monoclinic Bi4PO4Cl in C2/m / HSE06@PBE / calculated smallest direct gap: 0.986 eV
TaVN in P4/nmm, (100) surface, 7.6 Å film / DFT (r2SCAN) (remark: doubtful: it includes the strain energy of another functional's geometry) / surface energy: 3.27 J/m²
t-zirconium(IV) oxide, (100) slab, slab thickness = 3.6 Å / DFT (LDA) / ionization potential: 6.36 eV
monoclinic MoReS4 in C2/m, atomically thin sheet, 5 monolayers / PBE+D3(BJ) / cleavage energy: 0.61 J/m²
hexagonal lithium iodide in P63mc, (10-10) slab, slab thickness = 11.9 Å / hybrid DFT (HSE06) / calculated band gap: 5.37 eV [expt.: LiI (P63mc): optical gap = 6.12 eV (film, exciton spectrum)]
monoclinic TiBr3Cl in C2 / DFT (LDA) / volume: 25.9 Å³ per atom
tetragonal calcium lanthanum sulphide in I-42d, Se-on-S substitution (Se_{S}), on 1 of 16 sublattice sites / HSE06@PBE / calculated widest gap near the Fermi level: 3.193 eV / calculated gap between filled and empty levels: 3.193 eV [expt.: undoped CaLa2S4 (Th3P4 type, I-43d): band gap = 2.7 eV (powder)]
monoclinic In4AsSb2P in Pm / HSEsol / calculated gap between filled and empty levels: 0.085 eV
trigonal CoCuAl in P3m1, (11-20) slab, slab thickness = 4.0 Å / DFT-PBE / net moment: 0.48 μB per atom
Zn2SSe in P3m1 / Stillinger-Weber (force field) / volume: 21.4 Å³ per atom
hexagonal carborundum in P63/mmc, (10-10) slab, slab thickness = 4.9 Å / DFT-PBEsol / ionization potential: 5.85 eV [expt.: SiC (cubic, F-43m): ionisation energy = 7 eV (photoemission threshold)]
orthorhombic distrontium copper trioxide in Immm, (001) slab, slab thickness = 12.5 Å / DFT-PBE (remark: doubtful) / density of states within about 0.2 eV of the Fermi level: 0.112 states/eV per atom
tetragonal AgCuAl2 in P4mm, (110) slab, slab thickness = 6.0 Å / DFT (LDA) / mean distance to the nearest neighbour: 2.595 Å / distance between the film's outermost nuclei: 4.356 Å / shortest distance between two atoms: 2.423 Å
rhombohedral InSbTe3 in R3m, atomically thin sheet, 1-layer / PBE+D3(BJ) (remark: doubtful) / ionization potential: 5.19 eV
orthorhombic ScCoSn in Fmmm / DFT-PBEsol / net moment: 0.00 μB per atom
cubic cesium hexaiodozirconate in Fm-3m / DFT-PBEsol / volume: 42.7 Å³ per atom
Sc4S3Se3, sheet / DFT (r2SCAN) / calculated widest gap near the Fermi level: 1.866 eV / calculated gap between filled and empty levels: 1.866 eV
monoclinic HfSn3Ge2Si2O16 in C2 / mBJ / mean electron mass: 0.37 electron masses
trigonal W2Mo2S7Te in P3m1 / PBE+D3(BJ) / lattice constant a: 3.192 Å / lattice constant c: 24.58 Å
trigonal GeBiSb3Te7 in P3m1 / r2SCAN+rVV10 / calculated widest gap near the Fermi level: 0.247 eV / calculated gap between filled and empty levels: 0.247 eV
wurtzite zinc telluride, (10-10) slab, slab thickness = 7.4 Å / DFT-PBEsol / ionization potential: 5.20 eV [expt.: ZnTe (F-43m): ionisation energy = 5.79 eV]
hexagonal Cu2Bi2Al2S3Cl8 in P63/m, atomically thin sheet, 1-layer / vdW-DF-C09 / hole mass (harmonic mean over directions): 0.309 m_e
trigonal InAlAsSb in P3m1, (11-20) slab, slab thickness = 8.6 Å / HSEsol / calculated band gap: 1.79 eV
rhombohedral copper thiogallate in R-3m, Ge-on-Ga substitution (Ge_{Ga}), on 1 of 7 sublattice sites / DFT-PBEsol / density of states within about 0.4 eV of the Fermi level: 0.358 states/eV per atom